crystal & space group & system & theory & remark & result & measured \\
\hline
Ca2NH & P-3m1 & -2% [0001] uniaxial strain & DFT-PBEsol & - & mean atomic volume 15.5 Å3/atom & unstrained Ca2NH (Fd-3m): volume 16.28 Å³/atom (293 K, diffraction) \\
PbZrO3 & Pnma & - & DFT-PBEsol & - & lattice parameter along the a axis 5.831 Å; b 8.224 Å; lattice parameter c 5.811 Å; ρ 8.257 g/cm^3; average nearest-neighbor distance 2.186 Å; minimum first-shell distance around Zr 2.099 Å & PbZrO3 (Pbam): density 8.3 g/cm³ \\
Tl2CoGaF7 & Imma & - & PBE+U & - & total magnetic moment per atom 0.00 μB per atom & - \\
ordered Zr0.5Hf0.5SiO4 & Imm2 & - & DFT (LDA) & - & electron band mass 1.21 m_0 & - \\
Si3Ge2Sn & P3m1 & +0.75% uniaxial strain along [1-100] & DFT (LDA) & - & theoretical bandgap 0.00 eV & - \\
ordered Ta0.375Nb0.625 & Pmmm & same cell size and shape as Ta3Mo5 & DFT-r2SCAN & - & electronic DOS in a window of about ±0.2 eV centered on the Fermi energy 1.247 states/eV per atom & - \\
Fe3NiN & Pm-3m & - & DFT-PBEsol & - & total magnetic moment per atom 1.52 μB per atom & saturation moment per atom 1.44 μB \\
TiSiS2 & Pmm2 & - & rev-vdW-DF2 & - & density of states at the Fermi level 0.172 states/eV per atom; average vF 3.986 10⁵ m/s & - \\
CdZnSSe & Cm & -1.5% biaxial strain in the (010) plane & Stillinger-Weber (force field) & - & energy relative to the unstrained structure 4.419 meV/atom; average in-plane stress (tensile positive) -2.005 GPa & - \\
ordered Zr0.25Ti0.75Si & Pm & +3.6% equibiaxial strain in (001), other strain components zero & DFT-PBEsol & - & average nearest-neighbor distance 2.566 Å; minimum first-shell distance around Ti 2.607 Å; longest Ti–X distance (X = first-shell neighbor) 2.862 Å & - \\
ordered Hf0.5Zr0.5O2 & P-4m2 & +1.6% [110] uniaxial strain, lateral dimensions fixed & DFT-PBE & - & average nearest-neighbor distance 2.078 Å; minimum first-shell distance around O 2.073 Å; longest O–X distance (X = first-shell neighbor) 2.083 Å & - \\
willemite-II Si3N4 & I-43d & +2% biaxial strain in the (001) plane & DFT (LDA) & - & mean atomic volume 9.6 Å3/atom & unstrained Si3N4 (P63/m): volume 10.39 Å³/atom (200 K, diffraction) \\
Mo2SeTe3 & P3m1 & +1.5% biaxial strain in the (0001) plane & DFT (LDA) & - & mean atomic volume 23.1 Å3/atom & - \\
ordered MgIn0.5Ga1.5O4 & R-3m & - & DFT-PBEsol & doubtful & directional harmonic mean hole mass ⟨1/mh*⟩⁻¹ 1.506 m_0 & - \\
Sr2PbHfO6 & Pmm2 & - & MACE-MPA-0 (machine-learned potential) & - & frequency of the lowest Γ-point optical mode (negative values denote imaginary frequencies) -46.27 1/cm & - \\
ScNbSn4 & F222 & - & DFT-PBEsol & - & lattice parameter along the a axis 5.534 Å; b 9.404 Å; lattice parameter c 9.772 Å; ρ 8.003 g/cm^3; average nearest-neighbor distance 2.906 Å; minimum first-shell distance around Sc 2.903 Å & - \\
zincblende CdTe & F-43m & -1.2% [111] uniaxial strain & PET-OMAD-S (machine-learned potential) & - & energy relative to the unstrained structure 0.781 meV/atom; axial stress under uniaxial loading (tensile positive) -0.599 GPa & - \\
beta-H2CdO2 & - & under biaxial strain of -0.8% in the (0001) plane & PBE+D3(BJ) & - & mean atomic volume 9.9 Å3/atom & unstrained H2CdO2 (Cm): volume 9.85 Å³/atom (diffraction) \\
CrMoN2 & P-3m1 & under biaxial strain of -0.5% in the (10-10) plane & DFT (LDA) & doubtful & theoretical bandgap 0.00 eV & - \\
TiGeSiO6 & P2 & -3% biaxial strain in the (001) plane & DFT-r2SCAN & - & average in-plane stress (tensile positive) -4.057 GPa & - \\
GeSnS2Se2 & - & sheet & DFT-r2SCAN & - & electron affinity (EA) 5.55 eV & - \\
Al4HfZrC5 & R3m & under biaxial strain of -1.2% in the (0001) plane & DFT-PBEsol & - & strain perpendicular to the (0001) plane 0.537 % & - \\
InAl4BN6 & P3m1 & - & SevenNet-0 (machine-learned potential) & - & formation energy per atom -0.91 eV atom⁻¹ & - \\
WSe3 & P6/mmm & - & DFT-PBE & - & electronic DOS in a window of about ±0.4 eV centered on the Fermi energy 0.702 states/eV per atom & - \\
DyLaCr10 & Immm & - & DFT-PBE & - & lattice parameter along the a axis 5.568 Å; b 7.266 Å; lattice parameter c 9.656 Å & - \\
ordered InSe0.5S0.5 & P3m1 & - & PBE+D3(BJ) & - & formation energy per atom -0.52 eV atom⁻¹ & - \\
NiCuAl2 & P4/mmm & - & DFT-PBEsol & - & frequency of the lowest Γ-point optical mode (negative values denote imaginary frequencies) 89.29 1/cm & - \\
Au3Pd & Pm-3m & same cell size and shape as Au3Cu & DFT-r2SCAN & - & VRH shear modulus G 34.49 GPa; Young's modulus E in the Hill approximation 97.97 GPa; elastic tensor component C11 230.3 GPa; elastic tensor component C12 192.2 GPa; elastic tensor component C44 51.28 GPa; Hill-averaged Poisson ratio 0.420 & - \\
Ag2CuBr3 & P-3m1 & - & DFT-PBEsol & - & formation energy per atom -0.31 eV atom⁻¹ & - \\
KSb2 & Fd-3m & on the lattice of KBi2 & DFT-PBEsol & doubtful & electronic DOS in a window of about ±0.2 eV centered on the Fermi energy 0.827 states/eV per atom & - \\
ordered W0.5Mo0.5S1.5Se0.5 & P3m1 & under biaxial strain of -1% in the (0001) plane & MACE-MPA-0+D3(BJ) (machine-learned potential) & - & mean atomic volume 18.2 Å3/atom & - \\
ordered W0.5Mo0.5N & P6_3/mmc & - & DFT-PBE & - & elastic tensor component C33 757.5 GPa; elastic tensor component C44 204.7 GPa & - \\